Simulation summary

Crystal, Symmetry, System, Theory, Remark, net magnetization [μ_B/atom], experiment
Eu2PtCuAl4, #38, -, PBEsol, -, 1.75, -
CrO, P42/mmc, -1.6% biaxial strain in the (001) plane, TASK, -, 0.00, -
Fe2CoNi, #123, on the lattice of Fe2NiPt, PBEsol, -, 1.89, -
ScHf2Fe9, #166, -, vdW-DF2, -, 0.94, -
MnAu2Ag6, #2, "+2% uniaxial strain along [100], other dimensions held", HISS, -, 0.52, -
Fe7InN2, #225, -, HSE06, -, 1.82, -
PtNi, #166, spins ferromagnetic, LDA (VWN), -, 0.46, "Ni0.5Pt0.5 (alloy, Fm-3m): saturation moment per atom 0.22 μB (average moment per atom)"
Li2MnCl4, #82, -, sX-LDA, -, 0.71, -
RbCrSe2O8, #147, on the lattice of RbCrS2O8, TASK, -, 0.25, -
Nb3VCrN5, R3m, -, MS0, -, 0.41, -
MoCo2Pt, #139, at 5 GPa, TPSS, -, 0.00, -
antifluorite K2ReCl6, #225, +1.5% uniaxial strain along [001], r2SCAN, not the ground state, 0.33, -
Cs2IrF6, #225, +3% biaxial strain in the (111) plane, PBEsol, -, 0.11, -
CoAu3Cu, #15, -, HSE06, not the ground state, 0.42, -
Mn4CoNi15, #123, -, PBEsol, -, 1.15, -
Mn2Ir3Ge, P-3m1, at 6 GPa, MS-PBEl, -, 1.50, -